DFT results

Formula	Symmetry	Case	experiment	Functional	Remark	Result
InGa2As3	Imm2	-	-	HSEsol	-	theoretical E_gap 0.83 eV
KYHf2O6	P4/mmm	-	-	PBEsol	-	E_form -3.29 eV atom⁻¹
KLaHfTiO6	Pmm2	(100) biaxial strain, ε = +2.4%	-	MACE-MPA-0 (machine-learned potential)	-	V/N 13.8 Å3/atom
Al3NP2	P3m1	+3% biaxial (0001) strain at constant perpendicular cell length	-	SevenNet-l3i5+D3(BJ) (machine-learned potential)	-	strain energy E_s 16.88 meV per atom; mean biaxial stress (tension positive) 5.443 GPa
In2GaSb3	I-4m2	-	-	MACE-MPA-0 (machine-learned potential)	-	B_0 44 GPa
Cs4Fe2O5	C2/c	-	-	PBE+U	-	E_form -1.66 eV atom⁻¹
CdI2-type platinum diselenide	-	-2% [0001] uniaxial strain	-	PBE+D3(BJ)	-	electronic density of states near the Fermi level (within about 0.2 eV) 0.236 states/eV per atom; average band velocity magnitude at E_F 4.947 10⁵ m/s; strain energy E_s 1.338 meV per atom; σ (uniaxial, tension positive) -1.036 GPa
LiTi3S6	P-3m1	-	-	GFN1-xTB (tight binding)	doubtful: it relaxed to a cell whose proportions differ from the given one's by over 8%	electronic density of states near the Fermi level (within about 0.2 eV) 1.155 states/eV per atom; G_H 18.54 GPa; aggregate Young's modulus Y (VRH) 49.26 GPa; elastic modulus C11 111.6 GPa; elastic modulus C12 18.23 GPa; elastic modulus C13 22.58 GPa
Sc3CoBC3	Cm	-	-	SevenNet-0 (machine-learned potential)	-	V/N 11.6 Å3/atom
In2Al2P3Sb	Amm2	-	-	PET-OMat-S (machine-learned potential)	-	B_0 59 GPa
TaSbSe5	I4mm	-	-	PBE	-	electronic density of states near the Fermi level (within about 0.2 eV) 0.437 states/eV per atom
lanthanum lutetium oxide	R-3c	-	-	PW91	-	lowest zone-centre optic mode frequency (negative when imaginary) -87.39 cm-1
Sn2Bi2SeTe4	Cm	-	-	PBEsol	-	V/N 32.8 Å3/atom
Hf2Zr2Ti3N7	R3m	-	-	PET-OMAD-S (machine-learned potential)	-	G_H 145.3 GPa; aggregate Young's modulus Y (VRH) 364.9 GPa; elastic modulus C11 429.9 GPa; elastic modulus C12 132.9 GPa; elastic modulus C13 182.7 GPa; elastic modulus C33 384.6 GPa
ZrCo6Ge6	P6/mmm	-	-	r2SCAN	-	electronic density of states near the Fermi level (within about 0.4 eV) 0.592 states/eV per atom
hafnium ditelluride	P-3m1	(0001) biaxial strain, ε = +2.4%	-	LDA	-	electronic density of states near the Fermi level (within about 0.2 eV) 0.274 states/eV per atom; average band velocity magnitude at E_F 4.443 10⁵ m/s
Ag2TaNbO6	Amm2	-	-	SevenNet-0 (machine-learned potential)	-	B_0 65 GPa
CaF2-type cobalt disilicide	-	(111) biaxial strain, ε = -1.5%	-	PET-OMAD-S (machine-learned potential)	-	strain energy E_s 6.273 meV per atom; mean biaxial stress (tension positive) -5.078 GPa
kesterite Ag2ZnSiSe4	-	+1% [100] uniaxial strain	-	MACE-MPA-0 (machine-learned potential)	-	V/N 25.0 Å3/atom
Co3Al	P-3m1	-1% [11-20] uniaxial strain	-	PBE	-	V/N 11.5 Å3/atom
RuIr	Pm-3m	-	-	TPSS	-	net magnetization 0.85 Bohr magnetons per atom
TiCoNi2Al2	Amm2	+1.6% [010] uniaxial strain	-	r2SCAN	-	V/N 12.4 Å3/atom
HfNbGeO6	Imm2	-	-	MACE-MPA-0 (machine-learned potential)	-	V/N 10.6 Å3/atom
Zn3InAlO6	R3m	+2% strain along the [0001] axis, no transverse cell relaxation	-	PBEsol	-	avg. NN distance r_NN 1.970 angstrom; shortest Zn–neighbor distance in the first coordination shell 1.978 angstrom; distance from zinc to the furthest atom in its first coordination sphere 1.993 angstrom
Fe3Ni5	Pmm2	(001) biaxial strain, ε = +1%	-	r2SCAN	-	theoretical E_gap 0.00 eV
PbCd2S3	Cc	-	-	RPBE	-	hole effective mass (harmonic mean over directions) 1.057 m0
diamond (carbon)	-	(111) biaxial strain, ε = +1.5%	unstrained C (Fd-3m): volume 5.67 Å³/atom (293 K, diffraction)	PBEsol	-	V/N 5.8 Å3/atom
Sn2W2S4Te3Se	-	sheet	-	LDA	doubtful	workfunction 5.52 eV
aluminum oxychloride	P2/c	using the FeOCl cell parameters	-	HSE06	-	theoretical E_gap 6.58 eV
WC-type NbN	P-6m2	-	-	PET-OMat-S (machine-learned potential)	-	relative energy vs. the P63/mmc polymorph -73.75 meV per atom
Cd3ZnS3Se	R3m	-	-	PBE	-	E_form -0.65 eV atom⁻¹
CoPt2Cu2	R3m	-3% uniaxial strain along [11-20]	-	PET-OMat-S (machine-learned potential)	-	V/N 13.3 Å3/atom